Calculated properties

compound; symmetry; system; theory; result; measured
MgGeP2O8; C2/m; -2% uniaxial strain along [001]; B3PW91; calculated smallest direct gap 5.828 eV; -
rhombohedral BiAlO3; R3c; +1.6% biaxial strain in the (11-20) plane; HSE06; calculated smallest direct gap 4.173 eV; -
InAlAsSb; Pmm2; -3.6% biaxial strain in the (100) plane; GW (G₀W₀@HSE06); calculated smallest direct gap 1.177 eV; -
stannite Cu2ZnGeSe4; I-42m; -1% biaxial strain in the (001) plane; HSE06; "calculated smallest direct gap 0.910 eV; energy relative to the unstrained cell 1.147 meV/atom; mean in-plane stress, positive in tension -0.838 GPa"; unstrained Cu2ZnGeSe4 (I-4): band gap = 1.38 eV (powder, diffuse reflectance)
InGa3P2As2; Pm; -; AM05; calculated smallest direct gap 0.381 eV; -
Ca4TaNbN6; C2; -; r2SCAN; calculated smallest direct gap 1.980 eV; -
Ga2AlSb3; Cmc2_1; -; HISS; calculated smallest direct gap 1.243 eV; -
Lu2Hf2O7; C2/m; on the lattice of La2Hf2O7; DD-r2SCANH; calculated smallest direct gap 6.848 eV; -
CaO2; Immm; -2.25% biaxial strain in the (100) plane, other dimensions held; HSE06; calculated smallest direct gap 4.675 eV; -
AlSCl; C2/m; -; r2SCAN+rVV10; calculated smallest direct gap 4.433 eV; -
Al4NP3; Amm2; -; HSE06; calculated smallest direct gap 0.503 eV; -
LaLu3O6; Pmn2_1; +2% biaxial strain in the (100) plane; r2SCAN; calculated smallest direct gap 2.978 eV; -
Te; R-3; at 1 GPa; HSE06; calculated smallest direct gap 1.245 eV; Te (P3121) at ambient pressure: band gap = 0.33 eV (0 K)
orthorhombic GeS; -; +4.5% shear strain between [010] and [100]; DD-RSH-CAM; calculated smallest direct gap 1.762 eV; unstrained GeS (Pnma): smallest direct gap = 1.59 eV (single crystal, 295 K, photoreflectance)
ZnTe; P63mc; -; PBEsol+D3; calculated smallest direct gap 1.400 eV; ZnTe (sphalerite, F-43m): band gap = 2.2 eV
In4P3Sb; R3m; on the lattice of In4P3As; HSE06; calculated smallest direct gap 0.180 eV; -
MgTe; Fm-3m; at 0.5 GPa; QSGW; calculated smallest direct gap 3.716 eV; MgTe (zincblende, F-43m) at ambient pressure: band gap = 3.4 eV (direct, low temperature)
GaNbO4; Pnc2; -; HSE06; calculated smallest direct gap 4.808 eV; -
PbMgSeTe; R3m; -; r2SCAN0; calculated smallest direct gap 2.304 eV; -
Li2Pb2Se3; C2/m; -; BLYP; calculated smallest direct gap 1.510 eV; -
Li2UO4; I4/mmm; -; PBEsol; calculated smallest direct gap 2.242 eV; -
NaCd2AlSe4; I-4; at 2 GPa; GW (G₀W₀@r2SCAN); calculated smallest direct gap 2.920 eV; -
CdMgZnSSe2; Cc; +1.5% uniaxial strain along [010]; optB88-vdW; calculated smallest direct gap 1.461 eV; -
thortveitite-type Sc2Ge2O7; C2/m; +0.75% biaxial strain in the (100) plane; DSH+SOC; calculated smallest direct gap 7.975 eV; -
ScGaO3; C2/m; -; HSE06; calculated smallest direct gap 3.888 eV; -
MgPtO3; Cmcm; -; LDA; calculated smallest direct gap 1.746 eV; -
BaAgAsSe3; P2_1/m; -; HSE06; calculated smallest direct gap 0.953 eV; -
CsRbLi2I4; Imm2; -2% biaxial strain in the (100) plane; HSE06; calculated smallest direct gap 4.524 eV; -
Mg3CdO4; P-6m2; -; revTPSS; calculated smallest direct gap 1.605 eV; -
TiSnO4; I41md; -; LDA; calculated smallest direct gap 1.605 eV; -
SrCaHf2N4; P4mm; -0.8% biaxial strain in the (001) plane; HSE06; calculated smallest direct gap 2.745 eV; -
SrO; P63/mmc; started as wurtzite; r2SCAN0; "calculated smallest direct gap 4.928 eV; energy relative to the rocksalt structure 91.67 meV/atom"; SrO (NaCl type, Fm-3m): smallest direct gap = 5.79 eV (single crystal, 2 K, direct gap at X point)